DFT results

Task: estimate the DFT-PBE result for Fe2Mo2NbSc (Imm2, no. 44) (+1% strain along [010], no Poisson relaxation).
Answer: calculated band gap 0.0 eV

Task: estimate the MACE-MPA-0 (machine-learned potential) result for NbO5Ta (Pmm2, no. 25).
Answer: volume 14 Å³ per atom

In experiments on unstrained Ba2Cu3O7Y (Pmmm), the volume is 13.25 Å³/atom (diffraction).
Task: estimate the DFT (r2SCAN) result for Ba2Cu3O7Y (Pmmm, no. 47) (+1% [100] uniaxial strain).
Answer: volume 13 Å³ per atom

Task: estimate the PET-OMat-S (machine-learned potential) result for BiGaNi6 (Pmm2, no. 25) ((010) in-plane biaxial strain of +3%).
Answer: volume 13 Å³ per atom

Q: What does revPBE give for S10Ta3V (P4mm, no. 99)?
A: The density of states within about 0.4 eV of the Fermi level is 0.453 states/eV per atom, the spin polarisation near the Fermi level is 25.06 % and the largest spin moment on one atom is 0.925 μB.

Task: estimate the DFT-PBEsol result for In2SbBi (P21/m) (+1.6% biaxial strain in the (001) plane).
Answer: lattice constant a 4.943 Å, lattice constant b 4.908 Å, lattice constant c 9.520 Å, density 8.057 g/cm³, mean distance to the nearest neighbour 3.035 Å and shortest distance from Bi to its first shell of neighbours 3.090 Å

Task: estimate the DFT-PBE result for marcasite FeS2.
Answer: lowest optical phonon at the zone centre (negative if imaginary) 201.4 cm⁻¹

Experiment gives unstrained KNbO3 (Amm2) a volume of 12.94 Å³/atom (diffraction).
Task: estimate the DFT-PBEsol result for orthorhombic KNbO3 ((100) in-plane biaxial strain of -2.25%).
Answer: volume 12 Å³ per atom

Measurements on unstrained MnTe (Fm-3m) find a volume of 26.73 Å³/atom (diffraction).
Q: What does DFT-PBEsol give for MnTe (P63/mmc) (+1.5% biaxial strain in the (11-20) plane)?
A: The volume is 22 Å³ per atom.

When unstrained O2Zr (monoclinic, P21/c) is measured, the smallest direct gap is 5.3 eV (electron energy loss spectroscopy).
Q: What does HSE06@PBE give for m-O2Zr ((010) in-plane biaxial strain of -0.5%)?
A: The calculated smallest direct gap is 5.586 eV.

Task: estimate the WC result for CaF4Pb (R-3m, no. 166) ((0001) in-plane biaxial strain of +2%).
Answer: volume 15 Å³ per atom

Q: What does MACE-MPA-0 (machine-learned potential) give for MgO2Zn (Ima2, no. 46) (+0.75% [010] uniaxial strain)?
A: The energy relative to the unstrained cell is 0.260 meV/atom and the uniaxial stress, positive in tension is 0.904 GPa.

Task: estimate the DFT (r2SCAN) result for GeSiO4 (P2) (-1.5% uniaxial strain along [001]).
Answer: lowest optical phonon at the zone centre (negative if imaginary) 65.61 cm⁻¹, mean electronic relative permittivity 2.651 and long-wavelength refractive index (mean over directions) 1.628

Task: estimate the PET-OMAD-S (machine-learned potential) result for CaGa2P2 (P63/mmc, no. 194).
Answer: formation energy -0.7 eV per atom

Task: estimate the DFT (LDA) result for CCaO3 (Pnma, no. 62) ((001) in-plane biaxial strain of -1.6%).
Answer: calculated band gap 4.6 eV

Task: estimate the DFT-PBEsol result for Ag2Au3Sn (C2/m, no. 12).
Answer: shortest distance from Au to its first shell of neighbours 2.818 Å and longest distance from Au to its first shell of neighbours 3.043 Å

In the lab, unstrained BP (zinc blende, F-43m) shows a band gap of 2.0 eV.
Q: What does DFT-PBEsol give for zincblende BP (F-43m, no. 216) ((111) in-plane biaxial strain of -1.5%)?
A: The calculated band gap is 1.0 eV.

Q: What does MACE-MPA-0+D3(BJ) (machine-learned potential) give for MgMnTe2 (P-4m2, no. 115) (-1.2% [001] uniaxial strain)?
A: The highest zone-centre vibration of the computed cell is 252.5 cm⁻¹, the energy relative to the unstrained cell is 0.228 meV/atom and the uniaxial stress, positive in tension is -0.185 GPa.

Q: What does r2SCAN+D4 give for Al7GaN8 (Pmm2, no. 25) (+1.5% strain along [001], no Poisson relaxation)?
A: The calculated smallest direct gap is 3.858 eV.

When unstrained Se (P3121) is measured, the volume is 26.10 Å³/atom (diffraction).
Q: What does PBE+D3(BJ) give for trigonal Se (P3221) (+1.6% uniaxial strain along [11-20])?
A: The volume is 25 Å³ per atom.

Task: estimate the PBE+D4 result for BiIn2SbTe6 (R3m, no. 160) ((001) in-plane biaxial strain of -2%).
Answer: calculated band gap 0.0 eV

Task: estimate the PET-OMat-S+D3(BJ) (machine-learned potential) result for Ga3InSe2Te2 (P3m1, no. 156) ((0001) in-plane biaxial strain of -1%).
Answer: volume 28 Å³ per atom

Q: What does DFT-PBE give for AlFeO6Y2 (Fm-3m, no. 225)?
A: The lattice constant a is 7.446 Å, the density is 5.737 g/cm³ and the mean distance to the nearest neighbour is 2.009 Å.

Q: What does DFT-PBE give for AgCoSr2 (Pnma, no. 62)?
A: The magnetic moment is 0.0 μB per atom.

Task: estimate the r2SCAN+rVV10 result for Cd2SSe (R3m, no. 160) (R3m ordered phase, 12% dissimilar pairs).
Answer: calculated band gap 0.9 eV

In experiments on unstrained MgO3Si (enstatite, Pbca), the band gap is 8.8 eV (300 K, normal-incidence specular reflectance).
Q: What does DFT-PBEsol give for MgO3Si (Cm, no. 8) ((100) in-plane biaxial strain of -0.75%)?
A: The calculated band gap is 1.5 eV.

Q: What does SCAN give for Al3InN5Y (Imm2, no. 44) (with the lattice vectors of YSc3InN5) (remark: doubtful)?
A: The hole mass (harmonic mean over directions) is 0.408 m_e.

Q: What does MACE-MPA-0 (machine-learned potential) give for O6SiTiZn2 (R3, no. 146)?
A: The bulk modulus is 205 GPa.

Q: What does PET-OMat-S (machine-learned potential) give for SiSn (F-43m, no. 216) (+2% [111] uniaxial strain)?
A: The volume is 28 Å³ per atom.

Measurements on WC (P-6m2) find a volume of 10.32 Å³/atom (diffraction).
Task: estimate the DFT-PBE result for hexagonal WC (P-6m2).
Answer: volume 11 Å³ per atom

Q: What does DFT-PBEsol give for MoO12W3 (P4/mmm, no. 123)?
A: The bulk modulus is 241 GPa.

Task: estimate the DFT-PBEsol result for Ga6N8SiZn (P-42m, no. 111) (shear strain of +3.6% between the [110] and [001] directions).
Answer: mean distance to the nearest neighbour 1.865 Å, shortest distance from Si to its first shell of neighbours 1.765 Å and longest distance from Si to its first shell of neighbours 1.782 Å